DFT results

* cubic magnesium telluride (MgTe) (F-43m, No. 216): HSE06 computed least direct gap 3.33 eV [experimental value: band gap 3.6 eV]
* Sc3CuAl3Si2 (P-62m): r2SCAN phonon-limited resistivity at 300 K along the best direction in r2SCAN, with any correction for spin-orbit coupling 24.52 μΩ cm
* rhombohedral CrScSr3O6 (R-3c, No. 167), temperature: 300: Boltzmann equation in PET-OMat, on a structure that the potential relaxed and DFT didn't (remark: without scattering by spins) mean lattice thermal conductivity at 300 K by the Boltzmann equation in a learned potential 5.92 W/(m K), lattice thermal conductivity in its best direction at 300 K by the Boltzmann equation in a learned potential 9.35 W/(m K), lattice thermal conductivity in its worst direction at 300 K by the Boltzmann equation in a learned potential 4.20 W/(m K), ratio of the best direction's lattice thermal conductivity to the worst's at 300 K by the Boltzmann equation in a learned potential 2.23, mean lattice thermal conductivity with one isotope of each element at 300 K by the Boltzmann equation in a learned potential 5.95 W/(m K), lattice thermal conductivity along a at 300 K by the Boltzmann equation in a learned potential 4.20 W/(m K)
* monoclinic TaTiLuO6 (P21/c, No. 14): Boltzmann equation in r2SCAN share of the lattice thermal conductivity that is tunnelling between modes at 300 K by the Boltzmann equation in r2SCAN 15.73 %, ratio of the lattice thermal conductivity in r2SCAN at 300 K in the best direction to that in the worst 1.67, lattice thermal conductivity in r2SCAN at 300 K in the worst direction 2.58 W/(m K), mean width of the phonons, as a share of their frequency, in r2SCAN at 300 K 2.1 %, mean lattice thermal conductivity at 300 K by the Boltzmann equation in r2SCAN 3.28 W/(m K)